PbCdSSe (space group Pmm2) (on the lattice of HgCdSSe) was studied in HSEsol, where its calculated min. direct gap equals 1.575 eV.
Within PBE, monoclinic IrMn3Mo3Pt (space group Pm) is found to have a near-Fermi-level density of states (DOS, window half-width ≈ 0.2 eV) of 1.170 states/eV per atom.
Within MS2, Hf2NSe (space group Pmm2) is found to have a cell volume per atom of 15.4 Å^3/atom.
Within PBEsol, hexagonal CNNbTa (space group P-6m2) is found to have a near-Fermi-level density of states (DOS, window half-width ≈ 0.2 eV) of 0.491 states/eV per atom.
Within PBEsol, tetragonal CuSb2Si (space group P4/mmm) is found to have a cell volume per atom of 19.5 Å^3/atom.
Fe2As (space group P4/nmm) was studied in PBEsol, where its ΔH_f equals -0.11 eV/atom.
YFeO3 (space group P63/mmc) (+1.5% biaxial strain in the (0001) plane) was studied in SCAN (remark: not the ground state), where its net spin moment equals 1.00 μ_B/atom.
Within MACE-MPA-0 (machine-learned potential), trigonal Ge2InScTe5 (space group P3m1) (remark: doubtful: it includes the strain energy of another functional's geometry) is found to have a ΔH_f of -0.45 eV/atom.
cubic perovskite BTO was studied in AM05, where its cell volume per atom equals 12.7 Å^3/atom. As measured, it has a volume of 13.61 Å³/atom (diffraction).
Within PBE0@PBE, SnS2 (space group Fd-3m) is found to have a calculated min. direct gap of 2.863 eV. Experiment gives SnS2 (P-3m1) a smallest direct gap of 2.88 eV (optical measurement).
Within PBE, Na6SbBi (space group P-6m2) (-0.5% uniaxial strain along [1-100]) is found to have an E_strained − E_unstrained of 0.072 meV/atom and a tension-positive uniaxial stress of -0.156 GPa.
Within PBE0@PBE, orthorhombic ordered Ge0.75Si0.25O2 (space group Cmmm) (biaxially strained by +0.5% in the (100) plane) is found to have a calculated min. direct gap of 4.335 eV.
tetragonal ordered Ga0.5Al0.5P (space group P-4m2) (biaxially strained by +1.2% in the (110) plane) was studied in PBEsol, where its static ε_r equals 11.8.
Within PBEsol, HfTaSi (space group Pnma) is found to have a ΔH_f of -0.74 eV/atom.
Mn2SbNbO7 (space group Ima2) was studied in PBE+U, where its net spin moment equals 0.00 μ_B/atom.
Within PBE, ZrWGa6 (space group C2/m) (-2% biaxial strain in the (010) plane) is found to have a lattice constant a of 9.450 Å, a unit-cell edge length b of 3.935 Å, a cell parameter along the c axis of 7.528 Å, a mass per unit volume of 8.954 g/cm^3, a ⟨d_NN⟩ of 2.704 Å and a minimum distance from W to its nearest neighbors of 2.673 Å.
Within PBE+D2, tetragonal Co8GeN (space group P-42m) (remark: doubtful: it includes the strain energy of another functional's geometry) is found to have a ΔH_f of 0.33 eV/atom.
Within MEAM (force field), orthorhombic FeMnNi2 (space group Pmmm) (applied [001]–[010] shear of +2.25%) is found to have an E_strained − E_unstrained of 1.431 meV/atom and a tangential stress of 1.757 GPa.
cubic nickel germanide (space group P213) was studied in SevenNet-0 (machine-learned potential), where its cell volume per atom equals 13.0 Å^3/atom. Experiment gives NiGe (Pnma) a volume of 13.40 Å³/atom (diffraction).
orthorhombic Hf2N3V (space group Immm) (alternating spin-up and spin-down (001) planes) was studied in PBEsol, where its net spin moment equals 0.00 μ_B/atom.
monoclinic niobium dioxide (space group C2/m) (biaxially strained by +2.25% in the (001) plane) was studied in PBE, where its cell volume per atom equals 14.1 Å^3/atom. In the lab, unstrained NbO2 (I41/a) shows a volume of 11.71 Å³/atom (diffraction).
Within PBE, a 2D form of niobium diselenide (ε_xx = +3%, other strain components zero, x ∥ shortest lattice vector) is found to have an E_vac − E_F of 4.92 eV.
tetragonal C3GeSi2 (space group I-4m2) was studied in PET-OMat-S (machine-learned potential), where its cell volume per atom equals 11.0 Å^3/atom.
InBNP (space group P3m1) was studied in LDA, where its cell volume per atom equals 13.6 Å^3/atom.